CoPd (P-6m2)
functional: r²SCAN
E_f: 0.10 eV/atom

CoReO4 (Cmmm)
functional: r²SCAN
E_f: -1.52 eV/atom

O₂Si (I-42d, #122)
functional: r²SCAN
E_f: -3.00 eV/atom
lab value: O2Si (α-tridymite): formation enthalpy = -909.06 kJ/mol (298 K)

AsRb₃Te₄Tl (P3, #143)
functional: r2SCAN+rVV10
E_f: -0.72 eV/atom

InLiS₂ (Cm, #8)
functional: r²SCAN
E_f: -1.11 eV/atom

(C₂H₅N₂S₂)(SCN) (P1, #1)
functional: r2SCAN+D4
E_f: 0.12 eV/atom

PbSc₃ (Pm-3m, #221)
functional: r²SCAN
E_f: -0.39 eV/atom

LaTaO4 (Cmc21)
functional: GGA-PBEsol
E_f: -3.29 eV/atom

FLuO (F-43m, #216)
functional: r2SCAN+rVV10
E_f: -4.14 eV/atom

clinocervantite (O₂Sb)
functional: r2SCANh
E_f: -1.34 eV/atom
lab value: Sb2O4 (cervantite, Pna21): formation enthalpy = -907.5 kJ/mol (298.15 K)

BaIrP (P2₁3, #198)
functional: r2SCAN+rVV10
E_f: -1.08 eV/atom

CaMn₂O₄Zn (Cmmm, #65)
functional: PBE+U
E_f: -2.16 eV/atom

ScAu (Pm-3m)
functional: GGA-PBE
E_f: -0.82 eV/atom
lab value: formation enthalpy = -152 kJ/mol

TiCoB3 (Imma)
functional: r²SCAN
E_f: -0.74 eV/atom

LaNi₁₀Sr (P6/mmm, #191)
functional: r²SCAN
E_f: -0.11 eV/atom

Si₄Ta₂WY₂ (P2₁/c, #14), spin-unpolarized
functional: GGA-PBE
E_f: -0.70 eV/atom